Simulation summary

* AlO(OH) [R3m]: vdW-DF-cx volume 7.9 Å³ per atom [measured: AlO(OH) (Pnma): volume 7.37 Å³/atom (diffraction)]
* Ba-Nb-Al compound BaNb2Al20 [Fd-3m, #227]: r²SCAN volume 17.7 Å³ per atom
* Ac-Th-Ru compound AcTh3Ru4 [Pm, #6]: r²SCAN volume 23.0 Å³ per atom
* CsRh3O6 [Cm]: r²SCAN volume 17.0 Å³ per atom